Computed values

formula; symmetry; case; observed; method; remark; calculated band gap [eV]
Al4P2AsSb; Pmm2, orthorhombic; at 2 GPa; -; mTASK; -; 1.3
Mg5CdO6; P-3m1, trigonal; on the lattice of Mg5ZnO6; -; HSE06; -; 4.5
Cd2SrAs2; P-3m1; -; -; HSE12; -; 1.1
YPdSi2; R-3m, rhombohedral; on the lattice of YPdGe2; -; HSEsol; -; 0.0
ZnSiN2; R-3m, rhombohedral; +0.8% uniaxial strain along [0001]; -; HSE06@PBE; -; 3.6
Lu2AlInO6; P21/c; -; -; r2SCAN0+SOC; -; 6.8
RbScO2; P63/mmc, hexagonal; at 1.5 GPa; -; GW (G0W0 from r2SCAN); -; 5.6
Sr3AsBr3; Pm-3m; -; -; GLLB-SC; -; 3.5
Ti4N; Cmmm, orthorhombic; -; -; HISS; -; 0.0
BaCaSb; P4/nmm, tetragonal; -; -; HSE12s; -; 0.0
Si3SnO6; R-3m, rhombohedral; -; -; PBEsol; -; 0.0
Mg4SeTe3; R3m; -2.4% biaxial strain in the (0001) plane; -; TASK; -; 4.0
Cu2ZrP2; P-3m1, trigonal; +4.5% uniaxial strain along [0001]; -; PBEsol; -; 0.0
BaMgAsH; P3m1, trigonal; on the lattice of BaMgSbH; -; HSE06; -; 2.1
TiIr; Cmcm, orthorhombic; on the lattice of VIr; unstrained TiIr (phase not stated): band gap = 0 eV (a metal, no gap); HSE06; -; 0.0
InAuNiSn; P3m1, trigonal; +1.5% biaxial strain in the (11-20) plane, other dimensions held; -; HSEsol+SOC; -; 0.0
RhAg2; I4/mmm, tetragonal; -; -; HSE06; -; 0.0
In2TeS; Pmn21, orthorhombic; +2% uniaxial strain along [001]; -; PBEsol; doubtful: it relaxed to a cell whose proportions differ from the given one's by over 8%; 0.4
GeSSe; P3m1, trigonal; on the lattice of HfSSe; -; r2SCAN+D3(BJ); -; 0.3
TaTiSi; P-62m, hexagonal; on the lattice of ZrTiSi; -; HISS; -; 0.0
As2Te2Se; P21/m; -; As2Te2Se (amorphous): optical gap = 1.2 eV (absorption gap extrapolated to 0 K); LDA; -; 0.0
TaCoGe; P4/nmm, tetragonal; -0.75% uniaxial strain along [001]; -; HISS; -; 0.0
TaMo3; Immm; +3% shear strain between [010] and [001]; -; HSE06; -; 0.0
LiMgHgSb; F-43m, cubic; on the lattice of LiMgHgBi; -; HSE06; -; 0.4
LiTlGeF6; P312, trigonal; -; -; mTASK; -; 7.8
LaScSb; I4/mmm, tetragonal; -; -; M06-SX; -; 0.0
MoP2; Cmc21; -0.5% uniaxial strain along [100]; unstrained MoP2 (orthorhombic Cmc21): band gap = 0 eV (metallic, no gap); HSE06; -; 0.0
BaPb3Se4; Cmmm, orthorhombic; on the lattice of SrPb3Se4; -; SCAN; -; 0.9
Cs2Pd2PtSe4; Fmmm, orthorhombic; -; -; LDA; -; 1.0
Ti4ZrN4; I4/m, tetragonal; on the lattice of Hf4ZrN4; -; WC; -; 0.0
SrTaNO2; P4mm, tetragonal; -; SrTaNO2 (alloy, I4/mcm): band gap = 2.16 eV (diffuse reflectance); HSE06; -; 2.7
InVSe2; P-6m2, hexagonal; +1.5% shear strain between [0001] and [1-100]; -; r2SCAN; -; 0.0